Computed values

Li₂MgSnSe₄ [P2/m, No. 10] / WC (remark: doubtful: it includes the strain energy of another functional's geometry) / formation energy per atom: -0.93 eV per atom
MgYAlSn₂ [P3m1, No. 156], at the lattice parameters of MgYAlGe₂ / DFT-PBEsol / lowest q = 0 optical phonon frequency ν_opt (minus sign if imaginary): 103.9 1/cm
yttrium tantalate [I4̄m2, No. 119], at the lattice parameters of ScTaO₄ / DD-r²SCANH / calculated minimum vertical band gap: 5.698 eV [expt.: unstrained YTaO4 (C2/c): optical gap = 5.0 eV (single crystal, absorption edge from Tauc plots of polarized transmittance)]
Hf₂CoN [Cmcm, No. 63], uniaxial ε_[010] = -2.4%, ε⊥ = 0 / HSEsol / calculated VBM–CBM gap: 0.00 eV